{"compound": "ordered Si0.5Ge0.5", "space_group": "Cm", "system": "+1.5% uniaxial strain along [100]", "method": "GGA-PBEsol", "remark": "doubtful: the gap is so narrow that the bands may be crossed or inverted", "calculated VBM–CBM gap [eV]": 0.09, "measured": "Si0.5Ge0.5 (alloy, amorphous): optical gap 1.45 eV (film, hydrogenated a-Si,Ge:H, about 50 at.% Ge, glow discharge, Tauc plot)"}
{"compound": "LiNbO2", "space_group": "P6_3/mmc", "system": "+3% biaxial strain in the (0001) plane, other dimensions held", "method": "PBE0@PBE", "calculated VBM–CBM gap [eV]": 2.82}
{"compound": "ordered SnS0.25Se0.75", "space_group": "Pm", "system": "at 6 GPa", "method": "GGA-PBE", "calculated VBM–CBM gap [eV]": 0.00, "measured": "SnS0.25Se0.75 (alloy, Pnma) at ambient pressure: band gap 0.94 eV (300 K)"}
{"compound": "LaBeSbO", "space_group": "P4/nmm", "method": "B3LYP", "calculated VBM–CBM gap [eV]": 1.65}